With PBEsol+DMFT, we obtain for Cu2BiO4 (C2/c) a max. long-lived d moment (PM state) of 0.329 Bohr magnetons and a max. d-shell μ_inst of 0.866 Bohr magnetons.

With HISS, we obtain for a hexagonal Zr2N2Se(10-11) slab (P6_3/mmc) (12.2 Å thick film) (remark: doubtful: it includes the strain energy of another functional's geometry) a surface energy γ of 1.86 J m⁻².

With HSE06+D3, we obtain for a sheet of LiZnCl3 (C2/m) (1 layer) an E_vac − E_VBM of 8.91 eV.

Calculations on copper at the zinc position (CuZn) in orthorhombic HgZnS2 (Pmc2_1) (1 out of 8) with PBEsol yield a theoretical width of the largest electronic gap close to EF of 0.423 eV and a theoretical energy of the lowest unoccupied state relative to the highest occupied state of 0.000 eV.

Calculations on mercury at the gallium position (HgGa) (site 2 of 2) in tetragonal Ga3BP4 (P-4m2) (1 out of 12) with PBEsol+U (remark: doubtful) yield a theoretical width of the largest electronic gap close to EF of 0.254 eV.

With WC, we obtain for selenium at the arsenic position (SeAs) (site 2 of 3) in trigonal Al4PAs3 (P3m1) (1 out of 12) (remark: doubtful: it includes the strain energy of another functional's geometry) a ΔE_sub of 0.44 eV.

With PBEsol, we obtain for orthorhombic Sr3Al2SnGe (Imm2) a density of electronic states g(E) within roughly 0.4 eV on either side of the Fermi level of 0.356 states/eV per atom.

Calculations on the neutral copper interstitial (Cu_i) in 2H-ZnS (36 atoms/cell) with PBEsol yield a theoretical width of the largest electronic gap close to EF of 1.721 eV and a theoretical energy of the lowest unoccupied state relative to the highest occupied state of 0.000 eV. Measurements on undoped ZnS (2H, P63mc) find a band gap of 3.91 eV (2 K, gap at Gamma).

With HSE06, we obtain for tetragonal CsRb3Te2Cl8Br4 (P-4m2) a mass per unit volume of 3.349 g cm⁻³, a mean nearest-neighbour distance of 2.852 Å, an a of 7.602 Å, a unit cell dimension c of 10.71 Å, an average distance between Cs and its 12 nearest neighbours of 3.823 Å and an average distance between Rb and its 12 nearest neighbours of 3.789 Å.

Calculations on rhombohedral Mg2Ti3AlS8 (R-3m) with r2SCAN yield an a of 7.263 Å and a unit cell dimension c of 18.09 Å.

With HSE06, we obtain for hexagonal W3Se2Te4 (P-6m2) a theoretical width of the largest electronic gap close to EF of 0.631 eV and a theoretical energy of the lowest unoccupied state relative to the highest occupied state of 0.631 eV.

Calculations on a neutral antimony vacancy (VSb) (next to 6 In and 2 Sb) in orthorhombic In6AsSb5 (Amm2) (24-atom supercell, referenced to the pure elements) with PBEsol yield an E_f of 0.79 eV.

With r2SCAN, we obtain for the neutral hydrogen interstitial (H_i) in monoclinic KCdFCl2 (P2_1/m) (30 atoms/cell) a total spin moment per cell of 1 Bohr magnetons and a largest local magnetic moment (spin contribution) of 0.312 Bohr magnetons.

With r2SCAN, we obtain for tetragonal MgLa14Bi (P4/mmm) an a of 7.242 Å and a unit cell dimension c of 10.69 Å.

Calculations on the (100) surface of Ag2GaBS4 (I-4) (5.5 Å film) with HSE06 yield a surface energy γ of 0.46 J m⁻².

Calculations on titanium at the hafnium position (TiHf) in trigonal HfZrCTe (P-3m1) (1 out of 8) with PBEsol yield a ΔE_sub of 0.34 eV.

Calculations on the (100) surface of HgZn4S4Se (Imm2) (5.8 Å film) with HSE06 yield a theoretical lowest direct band-gap energy E_dir of 2.607 eV.

Calculations on an orthorhombic Ga2BN3(1 0 0) slab (Imm2) (7.4 Å thick film) with r2SCAN+rVV10 yield an E_vac − E_VBM of 5.57 eV.

With r2SCAN, we obtain for a tetragonal V8Mo(1 0 0) slab (I4/mmm) (4.5 Å thick film) a density of electronic states g(E) within roughly 0.2 eV on either side of the Fermi level of 0.888 states/eV per atom.

With HISS, we obtain for a monoclinic LiSnBr3(0 1 0) slab (P2_1/m) (6.5 Å thick film) a theoretical lowest direct band-gap energy E_dir of 3.226 eV.

Calculations on HfTi3Zr4O4 (P3m1) with r2SCAN yield a heat of formation of -1.88 eV per atom.

With PBEsol, we obtain for monoclinic HfNb2MoC4 (C2/m) (remark: without LO-TO splitting) a highest phonon wavenumber at q = 0 (without LO–TO splitting) of 677 cm-1.

Calculations on copper at the silver position (CuAg) in rhombohedral AgAlS2 (R-3m) (x_Cu = 7.69%) with revM06 yield a theoretical width of the largest electronic gap close to EF of 4.526 eV and a theoretical energy of the lowest unoccupied state relative to the highest occupied state of 4.526 eV. As measured, undoped AgAlS2 (I-42d) has a band gap of 3.13 eV (single crystal, room-temperature gap).

Calculations on a monoclinic VNi5(1 1 0) slab (C2/m) (12.5 Å thick film) with PBEsol yield a surface energy γ of 2.94 J m⁻².